First-principles data

Within MACE-MPA-0 (machine-learned potential), GeSi2O6 (space group C2/c) is found to have a heat of formation of -2.5 eV atom⁻¹.

Within r²SCAN+D3(BJ), LaF3 (space group Pnma) is found to have an average volume per atom of 14 Å³ per atom. In the lab, LaF3 (P-3c1) shows a volume of 13.80 Å³/atom (diffraction).

Within rigid-ion Morse (force field), SnGeSi2O8 (space group Pm) is found to have an average volume per atom of 9 Å³ per atom.

Within SevenNet-l3i5 (machine-learned potential), Cr3NiAs4 (space group P-3m1) is found to have an arithmetic mean of the Voigt and Reuss shear moduli of 43.73 GPa, a Young's modulus (Voigt–Reuss–Hill average) of 115.6 GPa, a C11 of 161.4 GPa, a C12 of 96.42 GPa, a C13 of 81.04 GPa and a C33 of 141.5 GPa.

Within GGA-PBEsol, SnGe<sub>2</sub>S<sub>3</sub> (space group P4/mmm) is found to have an average volume per atom of 21 Å³ per atom.

Within GGA-PBEsol, RbCuInN<sub>2</sub> (space group P-4m2) is found to have a DOS near E<sub>F</sub> (about ±0.2 eV) of 0.903 states/eV per atom.

Within GGA-PBEsol, copper (space group Fm-3m) (remark: doubtful) is found to have an arithmetic mean of the Voigt and Reuss shear moduli of 62.24 GPa, a Young's modulus (Voigt–Reuss–Hill average) of 166.9 GPa, a C11 of 217.4 GPa, a C12 of 154.0 GPa, a C44 of 97.54 GPa and a ν<sub>VRH</sub> of 0.341. Experimentally, Cu (Fm-3m) has a shear modulus of 48 GPa (fcc), a Young's modulus of 125 GPa (fcc), a C11 of 168.3 GPa (single crystal, 298 K), a C12 of 121.4 GPa (single crystal, 300 K), a C44 of 75.39 GPa (single crystal, 300 K) and a Poisson's ratio of 0.35 (annealed).

Within GGA-PBEsol, WMoCo<sub>6</sub> (space group P-6m2) (+0.5% biaxial strain in the (0001) plane) is found to have a relative change in the (0001) interplanar spacing of -0.299 %.

silicon dioxide (space group Pna2<sub>1</sub>) (+0.75% shear strain between [100] and [010]) was studied in HSE06 hybrid DFT, where its theoretical band gap E<sub>g</sub> equals 7.4 eV. As measured, unstrained SiO2 (phase not stated) has a band gap of 9.0 eV (indirect).

Within PW91, CrFeO<sub>3</sub> (space group R32) (+1.5% biaxial strain in the (11-20) plane) is found to have a maximum spin magnetic moment on a single atom of 3.808 μB.

Within r2SCAN meta-GGA, NbMoGe2Si2 (space group Pm) (-1.5% biaxial strain in the (001) plane) is found to have an average volume per atom of 15 Å³ per atom.

B2 YCu was studied in GGA-PBE, where its average volume per atom equals 21 Å³ per atom.